## (110)-oriented thortveitite-type In₂Ge₂O₇ surface in C2/m, 10.6 Å thick film
optB88-vdW results
computed E_g (direct): 1.630 eV
measured: bulk In2Ge2O7 (C2/m): band gap = 4.43 eV

## KH in Fm3̄m
GLLB-SC results
computed E_g (direct): 7.660 eV

## (112̄0)-oriented ordered Mg₀.₅Hg₀.₅Se surface in R3m, 10.7 Å thick film
PBEsol results
computed E_g (direct): 1.172 eV

## WMo₂Se₆ in Cm, 2D slab, 1-layer-thick film
LDA results
computed E_g (direct): 1.591 eV

## (010)-oriented ZnSnAsP surface in Cc, 4.1 Å thick film
LDA results
computed E_g (direct): 1.283 eV

## α-GeSe in Pnma, 2D slab, N = 3 layers
GLLB-SC results
computed E_g (direct): 1.704 eV
measured: GeSe (Pnma): smallest direct gap = 1.52 eV (nanostructure, 4 layers, diffuse reflectance)

## LaYGeI₂ in R3m
PBEsol results
remark: doubtful: the gap is so narrow that the bands may be crossed or inverted
computed E_g (direct): 0.256 eV

## ordered GaTe₀.₅Se₀.₅ in R3m, 2D slab, 1-layer-thick film
r²SCAN+D4 results
computed E_g (direct): 1.671 eV
measured: GaTe0.5Se0.5 (alloy, monoclinic, C2/m): band gap = 1.8 eV (nanostructure, photoluminescence)